CeOs4B4 (P4_2/n, tetragonal) by r2SCAN => maximum local magnetic moment 0.48 μ_B, magnetization 0.00 T, FM stabilisation energy against the most favourable competing order -9 meV per magnetic atom
NaMn3V4O12 (Im-3, cubic) by r2SCAN => maximum local magnetic moment 3.50 μ_B, magnetization 1.07 T, abs(P(E_F)) 100 %, FM stabilisation energy against the most favourable competing order 25 meV per magnetic atom
KBaMn4P4 (P4/mmm) by r2SCAN => maximum local magnetic moment 3.56 μ_B, magnetization 0.00 T, abs(P(E_F)) 0.0 %, FM stabilisation energy against the most favourable competing order -400 meV per magnetic atom
scheelite-type KOsO4 by HSE06 => maximum local magnetic moment 0.31 μ_B, magnetization 0.00 T, FM stabilisation energy against the most favourable competing order -57 meV per magnetic atom
LaMn4Th3N8 (P4/mmm, tetragonal) by r2SCAN => maximum local magnetic moment 2.65 μ_B, magnetization 0.00 T, abs(P(E_F)) 0.0 %, FM stabilisation energy against the most favourable competing order -200 meV per magnetic atom
Ti2CrH6 (Fm-3m, cubic) by r2SCAN => maximum local magnetic moment 0.63 μ_B, magnetization 0.29 T, abs(P(E_F)) 40 %
K2MgCrCl6 (I4/mmm, tetragonal) by r²SCAN+U+rVV10 => maximum local magnetic moment 3.44 μ_B, magnetization 0.19 T, FM stabilisation energy against the most favourable competing order 1.3 meV per magnetic atom
UAsN (P4/nmm, tetragonal) by r2SCAN => maximum local magnetic moment 0.83 μ_B, magnetization 0.23 T
orthorhombic dilithium iron tetrachloride (Imma, orthorhombic) by r2SCAN => maximum local magnetic moment 3.53 μ_B, magnetization 0.00 T, FM stabilisation energy against the most favourable competing order -2 meV per magnetic atom
Ce3Co7P5 (I-4m2, tetragonal) by PBE => maximum local magnetic moment 1.63 μ_B, magnetization 0.29 T, abs(P(E_F)) 13 %, FM stabilisation energy against the most favourable competing order 1 meV per magnetic atom
Li2CrMoO4 (Imma, orthorhombic) by r²SCAN+U => maximum local magnetic moment 2.45 μ_B, magnetization 0.00 T, FM stabilisation energy against the most favourable competing order -151 meV per magnetic atom
TiSiTe3 (P-1, triclinic) by r2SCAN => maximum local magnetic moment 0.82 μ_B, magnetization 0.00 T, FM stabilisation energy against the most favourable competing order -2 meV per magnetic atom
Co3Be7Si2 (I4/mmm) by r2SCAN => maximum local magnetic moment 0.63 μ_B, magnetization 0.00 T, abs(P(E_F)) 0.0 %, FM stabilisation energy against the most favourable competing order -2 meV per magnetic atom
K6Mn2Mo5O20 (P1, triclinic) by r²SCAN+U => maximum local magnetic moment 4.24 μ_B, magnetization 0.00 T, FM stabilisation energy against the most favourable competing order -10 meV per magnetic atom
ScCo5 (P6/mmm) by r2SCAN => maximum local magnetic moment 1.88 μ_B, magnetization 1.18 T, abs(P(E_F)) 71 %
MnSnO4 (P2/c, monoclinic) by r²SCAN+U => maximum local magnetic moment 2.60 μ_B, magnetization 0.00 T, FM stabilisation energy against the most favourable competing order -1.9 meV per magnetic atom
Li2Ta2N3 (P6_3/mmc, hexagonal) by r2SCAN => maximum local magnetic moment 0.09 μ_B, magnetization 0.11 T, abs(P(E_F)) 56 %, FM stabilisation energy against the most favourable competing order 7 meV per magnetic atom
CsNi3S4 (P6/mmm, hexagonal) by PBE => maximum local magnetic moment 0.23 μ_B, magnetization 0.06 T, abs(P(E_F)) 87 %, FM stabilisation energy against the most favourable competing order 0.0 meV per magnetic atom
CsCoMn2O6 (C2/m, monoclinic) by r²SCAN+U => maximum local magnetic moment 2.67 μ_B, magnetization 0.47 T, FM stabilisation energy against the most favourable competing order 0.0 meV per magnetic atom
Cs2HgAuF6 (I4/mmm, tetragonal) by r2SCAN => maximum local magnetic moment 0.54 μ_B, magnetization 0.00 T, FM stabilisation energy against the most favourable competing order -5 meV per magnetic atom
LaFeN2 (I-42d, tetragonal) by r2SCAN (remark: the magnetic order is undecided) => maximum local magnetic moment 3.22 μ_B, magnetization 0.00 T
Li2MnOSe (P4/mbm) by r2SCAN => maximum local magnetic moment 3.87 μ_B, magnetization 0.00 T, FM stabilisation energy against the most favourable competing order -134 meV per magnetic atom
Na3Fe2O4 (C2/c) by r2SCAN => maximum local magnetic moment 3.35 μ_B, magnetization 0.00 T, FM stabilisation energy against the most favourable competing order -160.8 meV per magnetic atom
Ba2Fe6O11 (R3, rhombohedral) by r²SCAN+U => maximum local magnetic moment 4.01 μ_B, magnetization 0.00 T, FM stabilisation energy against the most favourable competing order -245 meV per magnetic atom
GdB6 (gadolinium hexaboride) (Pm-3m, cubic) by r2SCAN => maximum local magnetic moment 6.97 μ_B, magnetization 0.00 T, abs(P(E_F)) 0.0 %, FM stabilisation energy against the most favourable competing order -15 meV per magnetic atom; vs measured: ordered moment 6.9 μB (for Gd, by neutron diffraction)
Co3Fe2F15 (C2/c, monoclinic) by r²SCAN+U => maximum local magnetic moment 4.08 μ_B, magnetization 0.00 T, FM stabilisation energy against the most favourable competing order -134 meV per magnetic atom
TiFe2Ir (F-43m, cubic) by r2SCAN => maximum local magnetic moment 3.14 μ_B, magnetization 1.09 T, abs(P(E_F)) 3 %, FM stabilisation energy against the most favourable competing order 131 meV per magnetic atom
low-temperature NaTiSi2O6 pyroxene by r²SCAN+U => maximum local magnetic moment 0.69 μ_B, magnetization 0.00 T, FM stabilisation energy against the most favourable competing order -6 meV per magnetic atom
orthorhombic yttrium barium cuprate by r2SCAN => maximum local magnetic moment 0.40 μ_B, magnetization 0.00 T, abs(P(E_F)) 0.0 %, FM stabilisation energy against the most favourable competing order -26 meV per magnetic atom
Sr2CuNiO4 (P4_2/mcm, tetragonal) by r2SCAN => maximum local magnetic moment 0.41 μ_B, magnetization 0.00 T, abs(P(E_F)) 0.0 %, FM stabilisation energy against the most favourable competing order -17 meV per magnetic atom
L21 Zr2TiAl by PBE => maximum local magnetic moment 1.22 μ_B, magnetization 0.00 T, abs(P(E_F)) 0.0 %, FM stabilisation energy against the most favourable competing order -32 meV per magnetic atom
Cs4K2Ni2O7 (C2/m, monoclinic) by r²SCAN+rVV10 => maximum local magnetic moment 1.87 μ_B, magnetization 0.00 T, FM stabilisation energy against the most favourable competing order -140 meV per magnetic atom